Calculated properties

Compound & Space group & Case & Functional & Remark & Result & measured \\
\hline
hexagonal Gd2O3 & P-3m1 & - & MACE-MPA-0 (machine-learned potential) & without LO-TO splitting & top zone-centre optical mode 451 1/cm & Gd2O3 (Ia-3): highest zone-centre phonon = 569 cm⁻¹ (powder, Raman) \\
GaAl3O6 & Cm & +2% biaxial strain in the (100) plane & GLLB-SC & - & calculated band gap Eg 6.27 eV & GaAl3O6 (alloy, R-3c): band gap = 7.88 eV (film, XPS energy-loss onset) \\
Co₂Pd & C2/c, No. 15 & - & PBEsol & - & ⟨dNN⟩ (Co site, 12-fold coordination) 2.561 angstrom & - \\
Sn₄S₃Se₅ & Cm, No. 8 & +2% biaxial (100) strain at constant perpendicular cell length & LDA & - & calculated band gap Eg 0.39 eV & - \\
h-BN & P63/mmc & -0.8% uniaxial strain along [0001] & rev-vdW-DF2 & - & avg. transverse strain εT -0.002 % & - \\
moissanite-6H (SiC) & - & initial space group P63mc & r2SCAN & - & theoretical density 3.225 g/cc; ⟨dNN⟩ 1.885 angstrom; lattice parameter a 3.078 angstrom; lattice parameter c 15.10 angstrom; shortest Si–X distance (X any atom) 1.884 angstrom & density = 3210 kg/m³ (6H, 300 K), a = 3.073, c = 15.07 Å (α, hexagonal) \\
Fe₃MnPr₈ & P6₃mc, No. 186 & - & PBE & 4f levels left out & calculated lowest unoccupied minus highest occupied band energy on the Brillouin-zone sampling grid (can exceed the band gap, 0 if smaller than 0.1 eV) 0.00 eV & - \\
Cd₂SnTe₃ & I4/mmm, No. 139 & - & LDA & - & mean atomic volume 27.2 A^3/atom & - \\
TaHfN₂ & P4/nmm, No. 129 & - & PET-MAD-S 1.6 (machine-learned potential) & - & mean atomic volume 11.1 A^3/atom & - \\
BiSnCuIn & P3m1, No. 156 & - & MACE-MPA-0 (machine-learned potential) & without LO-TO splitting & top zone-centre optical mode 125 1/cm & - \\
Al₄TeSe₂S & P3m1, No. 156 & - & PBE+D3(BJ) & - & lattice parameter a 3.772 angstrom; lattice parameter c 16.36 angstrom; theoretical density 3.507 g/cc; ⟨dNN⟩ 2.473 angstrom & - \\
IrCo2 & C2/m & - & LDA & - & DOS near EF (about ±0.2 eV) 1.523 states/eV per atom; degree of spin polarisation around EF -15.47 %; maximum local spin moment 1.506 Bohr magnetons & - \\
Sn₂Cr₆TaGe₄ & P6/mmm, No. 191 & - & PBE & - & net magnetic moment μ 0.00 μ_B/atom & - \\
SnTiSr₂O₆ & P4/mcc, No. 124 & - & MACE-MPA-0 (machine-learned potential) & - & relative energy vs. I4/m ordering 16.23 meV atom⁻¹ & - \\
Ga₂Ca₅As₆ & Pbam, No. 55 & +2.4% biaxial strain parallel to (100) & PBEsol & - & E_strain 9.946 meV atom⁻¹; mean in-plane stress (negative in compression) 2.805 GPa & - \\
SiO₂ & C2/c, No. 15 & - & PBE & - & calculated band gap Eg 5.70 eV & SiO2 (amorphous, fused silica): band gap = 9.0 eV (298 K) \\
WSeTe & - & sheet, +1.5% biaxial strain in its plane & HSE06 & - & calculated smallest direct gap 1.590 eV & - \\
AlCuI₄ & - & free-standing 2D crystal, biaxially strained in plane by +1% & GLLB-SC & - & conduction-band effective mass 0.57 mₑ & - \\
GaCuSe₂ & P6₃/mmc, No. 194 & +3% biaxial (0001) strain at constant perpendicular cell length & PBE+D3(BJ) & doubtful & DOS near EF (about ±0.2 eV) 0.032 states/eV per atom & - \\
SnHfS₄ & Pc, No. 7 & - & HSE06 & - & calculated band gap Eg 0.89 eV & - \\
LiOH & P4/nmm & +1% biaxial strain in the (001) plane & LDA & - & hole effective mass mh* harmonically averaged over directions 1.680 mₑ; E_strain 0.391 meV atom⁻¹; mean in-plane stress (negative in compression) 0.823 GPa & - \\
GaIn₄AsSb₄ & R3̄m, No. 166 & - & PET-OMAD-S (machine-learned potential) & - & mean atomic volume 25.5 A^3/atom & - \\
Al₉Ni₃Er & R32, No. 155 & - & PBE & - & lattice parameter a 7.270 angstrom; lattice parameter c 27.38 angstrom & a = 7.272, c = 27.346 Å (single crystal, 293 K, single-crystal X-ray diffraction) \\
Sr3W2O9 & R-3c & - & PBE & doubtful: it includes the strain energy of another functional's geometry & formation energy from the elements -2.58 eV atom⁻¹ & - \\